At the DFT-r2SCAN level, magnesium metagermanate [P63/mmc] shows a volume of 10.4 Å³/atom. Experiment gives MgGeO3 (C2/c) a volume of 10.88 Å³/atom (293 K, diffraction).
According to DFT-r2SCAN, Ga7B3 [C2/m] has a volume of 16.4 Å³/atom.
At the r2SCAN+U+rVV10 level, SnMo2O6 [Pmn21] shows a volume of 11.7 Å³/atom.
According to r2SCAN+U, Li2Be2MnAl2O7 [P3m1] has a volume of 8.2 Å³/atom.
According to r2SCAN+rVV10, Ru2WO7 [P21] has a volume of 10.9 Å³/atom.
At the r2SCAN+rVV10 level, magnesia [I4/m] shows a volume of 13.4 Å³/atom. In the lab, MgO (Fm-3m) shows a volume of 9.34 Å³/atom (296 K, diffraction).
At the r2SCAN+rVV10 level, LaLuTe3 [Pnma] shows a volume of 32.1 Å³/atom.
At the DFT-r2SCAN level, Ca3MgSn2 [Immm] (no spin) shows a volume of 30.0 Å³/atom.
According to DFT-r2SCAN, ScNi3H [P63/mmc] has a volume of 10.3 Å³/atom.
According to r2SCAN+rVV10, ScCoNi3As4 [R3m] has a volume of 15.0 Å³/atom.
According to DFT-r2SCAN, YScMnNiIr [P2/c] (no spin) has a volume of 17.4 Å³/atom.
At the DFT-r2SCAN level, LaYFe2Si2 [P4/nmm] shows a volume of 19.4 Å³/atom.
According to B3LYP, SrLaAlTiO6 [F-43m] has a volume of 11.6 Å³/atom.
At the DFT-r2SCAN level, TiWSn2 [P21/m] shows a volume of 20.4 Å³/atom.
According to r2SCAN+rVV10, PtTe [P63/mmc] has a volume of 21.6 Å³/atom. Experimentally, it has a volume of 19.93 Å³/atom (diffraction).
According to DFT-r2SCAN, Ba2Y2S5 [I4/mmm] has a volume of 30.4 Å³/atom.
At the DFT-r2SCAN level, Ba2OsO3N [Immm] shows a volume of 15.2 Å³/atom.
According to r2SCAN+U, SrBiCoSbO6 [Pc] has a volume of 12.9 Å³/atom.
According to DFT-r2SCAN, Sr4SiSe2 [Pmmn] has a volume of 33.8 Å³/atom.
At the r2SCAN+rVV10 level, Y2NiBi4 [Pccm] shows a volume of 26.4 Å³/atom.
According to r2SCAN+rVV10, AsSe2 [P21] has a volume of 25.6 Å³/atom.
According to r2SCAN+U, CoFe3Rh2O9 [P63/mcm] has a volume of 10.7 Å³/atom.
According to DFT-r2SCAN, K4BN2Cl [P21/c] has a volume of 23.7 Å³/atom.
At the r2SCAN+rVV10 level, AgZn2InSe4 [I-42m] shows a volume of 24.9 Å³/atom.